Calculated properties

* WMoS2Te2 (P-6m2): rev-vdW-DF2 (remark: doubtful) Hill-averaged shear modulus G<sub>H</sub> 23.13 GPa, modulus of elasticity (Hill average) 60.26 GPa, elastic stiffness coefficient c<sub>11</sub> 128.8 GPa, elastic stiffness coefficient c<sub>12</sub> 91.32 GPa, elastic stiffness coefficient c<sub>13</sub> 12.31 GPa, elastic stiffness coefficient c<sub>33</sub> 53.68 GPa
* ZrPtGe<sub>2</sub> (Pmn2<sub>1</sub>): PET-OMat-S (machine-learned potential) Hill-averaged shear modulus G<sub>H</sub> 27.76 GPa, modulus of elasticity (Hill average) 77.02 GPa
* In<sub>4</sub>AlAs<sub>3</sub>PSb (P1): PET-OMAD-S (machine-learned potential) Hill-averaged shear modulus G<sub>H</sub> 25.95 GPa, modulus of elasticity (Hill average) 67.30 GPa, frequency of the highest optical mode at Γ in the computed cell 383.3 cm^-1, ΔH<sub>mix</sub> relative to In<sub>4</sub>AlP<sub>4</sub>Sb (I-4) and In<sub>4</sub>AlAs<sub>4</sub>Sb (I-4) 0.378 meV atom⁻¹
* YSc2F9 (P-3m1): PET-MAD-S 1.6+D3(BJ) (machine-learned potential) Hill-averaged shear modulus G<sub>H</sub> 36.81 GPa, modulus of elasticity (Hill average) 97.13 GPa, frequency of the highest optical mode at Γ in the computed cell 643.3 cm^-1, ΔH<sub>mix</sub> relative to ScF<sub>3</sub> (Pm-3m) and YF<sub>3</sub> (Pm-3m) 0.966 meV atom⁻¹, Hill-averaged Poisson ratio 0.319, longitudinal sound velocity v<sub>l</sub> (polycrystalline) 7.103 km s⁻¹
* ScGaO3 (R3c): MACE-MPA-0+D3(BJ) (machine-learned potential) Hill-averaged shear modulus G<sub>H</sub> 78.51 GPa, modulus of elasticity (Hill average) 205.4 GPa, elastic stiffness coefficient c<sub>11</sub> 319.5 GPa, elastic stiffness coefficient c<sub>12</sub> 160.0 GPa, elastic stiffness coefficient c<sub>13</sub> 109.8 GPa, elastic stiffness coefficient c<sub>33</sub> 242.2 GPa
* Zn<sub>3</sub>CdAs<sub>8</sub> (C222): GGA-PBEsol Hill-averaged shear modulus G<sub>H</sub> 27.35 GPa, modulus of elasticity (Hill average) 69.85 GPa, frequency of the highest optical mode at Γ in the computed cell 256.5 cm^-1, ΔH<sub>mix</sub> relative to CdAs<sub>2</sub> (I4122) and ZnAs<sub>2</sub> (I4122) 2.380 meV atom⁻¹, Hill-averaged Poisson ratio 0.277, longitudinal sound velocity v<sub>l</sub> (polycrystalline) 3.913 km s⁻¹
* Mn<sub>3</sub>Fe<sub>2</sub>RuAs<sub>3</sub> (Amm2): SevenNet-l3i5 (machine-learned potential) Hill-averaged shear modulus G<sub>H</sub> 60.16 GPa, modulus of elasticity (Hill average) 161.4 GPa, frequency of the highest optical mode at Γ in the computed cell 318.4 cm^-1
* Hf2SiGeO8 (Cmmm): GGA-PBEsol Hill-averaged shear modulus G<sub>H</sub> 126.0 GPa, modulus of elasticity (Hill average) 322.4 GPa, frequency of the highest optical mode at Γ in the computed cell 826.7 cm^-1, Hill-averaged Poisson ratio 0.279, longitudinal sound velocity v<sub>l</sub> (polycrystalline) 7.298 km s⁻¹, polycrystalline transverse sound velocity 4.041 km s⁻¹
* CuIn4 (Ccce): PET-MAD-S 1.6 (machine-learned potential) Hill-averaged shear modulus G<sub>H</sub> 13.81 GPa, modulus of elasticity (Hill average) 37.11 GPa, Hill-averaged Poisson ratio 0.344, longitudinal sound velocity v<sub>l</sub> (polycrystalline) 2.784 km s⁻¹, polycrystalline transverse sound velocity 1.358 km s⁻¹, elastic Debye temperature θ<sub>D</sub> 159.3 K
* Li<sub>3</sub>NbTe<sub>2</sub>S<sub>2</sub> (Cmm2): GGA-PBE Hill-averaged shear modulus G<sub>H</sub> 5.87 GPa, modulus of elasticity (Hill average) 14.75 GPa, frequency of the highest optical mode at Γ in the computed cell 455.3 cm^-1, ΔH<sub>mix</sub> relative to Li<sub>3</sub>NbS<sub>4</sub> (P-43m) and Li<sub>3</sub>NbTe<sub>4</sub> (P-43m) -9.916 meV atom⁻¹, Hill-averaged Poisson ratio 0.257, longitudinal sound velocity v<sub>l</sub> (polycrystalline) 2.527 km s⁻¹
* Ti<sub>4</sub>Si<sub>3</sub>Ge (Cmmm): PET-OMAD-S (machine-learned potential) Hill-averaged shear modulus G<sub>H</sub> 47.28 GPa, modulus of elasticity (Hill average) 126.1 GPa
* Nb<sub>5</sub>VN<sub>6</sub> (P-6): MACE-MPA-0 (machine-learned potential) Hill-averaged shear modulus G<sub>H</sub> 83.27 GPa, modulus of elasticity (Hill average) 226.2 GPa, elastic stiffness coefficient c<sub>11</sub> 389.8 GPa, elastic stiffness coefficient c<sub>12</sub> 242.5 GPa, elastic stiffness coefficient c<sub>13</sub> 166.4 GPa, elastic stiffness coefficient c<sub>33</sub> 461.4 GPa
* CoCu<sub>4</sub> (C2/m): PET-OMat-S (machine-learned potential) Hill-averaged shear modulus G<sub>H</sub> 58.79 GPa, modulus of elasticity (Hill average) 156.3 GPa, Hill-averaged Poisson ratio 0.329, longitudinal sound velocity v<sub>l</sub> (polycrystalline) 5.078 km s⁻¹, polycrystalline transverse sound velocity 2.561 km s⁻¹, elastic Debye temperature θ<sub>D</sub> 377.6 K
* Bi<sub>6</sub>Sb<sub>2</sub>AsPO<sub>8</sub>Cl<sub>2</sub> (P1): MACE-MPA-0 (machine-learned potential) Hill-averaged shear modulus G<sub>H</sub> 15.97 GPa, modulus of elasticity (Hill average) 39.61 GPa, frequency of the highest optical mode at Γ in the computed cell 550.5 cm^-1, ΔH<sub>mix</sub> relative to Bi<sub>3</sub>SbPO<sub>4</sub>Cl (Cm) and Bi<sub>3</sub>SbAsO<sub>4</sub>Cl (Cm) -3.695 meV atom⁻¹
* InAlS<sub>3</sub> (R3c): PET-OMat-S (machine-learned potential) Hill-averaged shear modulus G<sub>H</sub> 34.66 GPa, modulus of elasticity (Hill average) 90.79 GPa, elastic stiffness coefficient c<sub>11</sub> 138.1 GPa, elastic stiffness coefficient c<sub>12</sub> 65.75 GPa, elastic stiffness coefficient c<sub>13</sub> 46.20 GPa, elastic stiffness coefficient c<sub>33</sub> 127.0 GPa
* Mn3InC (Pm-3m): r²SCAN (remark: doubtful) Hill-averaged shear modulus G<sub>H</sub> 83.94 GPa, modulus of elasticity (Hill average) 207.7 GPa, elastic stiffness coefficient c<sub>11</sub> 259.3 GPa, elastic stiffness coefficient c<sub>12</sub> 67.68 GPa, elastic stiffness coefficient c<sub>44</sub> 76.86 GPa, Hill-averaged Poisson ratio 0.237
* Sn<sub>3</sub>S<sub>2</sub>Se<sub>4</sub> (P3m1): SevenNet-l3i5+D3(BJ) (machine-learned potential) Hill-averaged shear modulus G<sub>H</sub> 15.72 GPa, modulus of elasticity (Hill average) 40.12 GPa, elastic stiffness coefficient c<sub>11</sub> 90.80 GPa, elastic stiffness coefficient c<sub>12</sub> 36.42 GPa, elastic stiffness coefficient c<sub>13</sub> 13.97 GPa, elastic stiffness coefficient c<sub>33</sub> 24.37 GPa
* Sn<sub>2</sub>Ge<sub>3</sub>Si<sub>3</sub> (P3m1): PET-OMat-S (machine-learned potential) Hill-averaged shear modulus G<sub>H</sub> 36.08 GPa, modulus of elasticity (Hill average) 89.56 GPa, elastic stiffness coefficient c<sub>11</sub> 107.0 GPa, elastic stiffness coefficient c<sub>12</sub> 36.49 GPa, elastic stiffness coefficient c<sub>13</sub> 25.46 GPa, elastic stiffness coefficient c<sub>33</sub> 130.1 GPa
* WMoN<sub>2</sub> (P6<sub>3</sub>/mmc): PET-MAD-S 1.6 (machine-learned potential) Hill-averaged shear modulus G<sub>H</sub> 162.6 GPa, modulus of elasticity (Hill average) 414.4 GPa, elastic stiffness coefficient c<sub>11</sub> 495.4 GPa, elastic stiffness coefficient c<sub>12</sub> 200.6 GPa, elastic stiffness coefficient c<sub>13</sub> 188.0 GPa, elastic stiffness coefficient c<sub>33</sub> 618.6 GPa
* AlIn<sub>3</sub>P<sub>4</sub> (P-43m): PET-OMat-S (machine-learned potential) Hill-averaged shear modulus G<sub>H</sub> 34.16 GPa, modulus of elasticity (Hill average) 87.19 GPa, ΔH<sub>mix</sub> relative to AlP (F-43m) and InP (F-43m) 6.874 meV atom⁻¹, Hill-averaged Poisson ratio 0.276, theoretical Vickers hardness (H<sub>v</sub>, empirical model) 5.158 GPa, longitudinal sound velocity v<sub>l</sub> (polycrystalline) 5.168 km s⁻¹
* WSiC<sub>2</sub> (R3m): PET-OMat-S (machine-learned potential) Hill-averaged shear modulus G<sub>H</sub> 84.60 GPa, modulus of elasticity (Hill average) 224.7 GPa, elastic stiffness coefficient c<sub>11</sub> 354.6 GPa, elastic stiffness coefficient c<sub>12</sub> 182.3 GPa, elastic stiffness coefficient c<sub>13</sub> 102.1 GPa, elastic stiffness coefficient c<sub>33</sub> 479.4 GPa
* Cd<sub>4</sub>SO<sub>3</sub> (Pm-3m): LDA Hill-averaged shear modulus G<sub>H</sub> 53.54 GPa, modulus of elasticity (Hill average) 142.9 GPa, frequency of the highest optical mode at Γ in the computed cell 408.0 cm^-1, Hill-averaged Poisson ratio 0.334, longitudinal sound velocity v<sub>l</sub> (polycrystalline) 5.232 km s⁻¹, polycrystalline transverse sound velocity 2.611 km s⁻¹
* Sb2Te3 (Pnma): PET-OMAD-S+D3(BJ) (machine-learned potential) Hill-averaged shear modulus G<sub>H</sub> 14.94 GPa, modulus of elasticity (Hill average) 39.53 GPa, Hill-averaged Poisson ratio 0.323; vs observed: Sb2Te3 (R-3m): shear modulus = 18 GPa (polycrystal, 300 K, resonant ultrasound), Young's modulus = 45 GPa (polycrystal, 300 K, resonant ultrasound)
* Ta<sub>2</sub>MoSi<sub>6</sub> (C222): PET-MAD-S 1.6 (machine-learned potential) Hill-averaged shear modulus G<sub>H</sub> 144.6 GPa, modulus of elasticity (Hill average) 342.1 GPa, Hill-averaged Poisson ratio 0.183, longitudinal sound velocity v<sub>l</sub> (polycrystalline) 6.688 km s⁻¹, polycrystalline transverse sound velocity 4.167 km s⁻¹, elastic Debye temperature θ<sub>D</sub> 568.9 K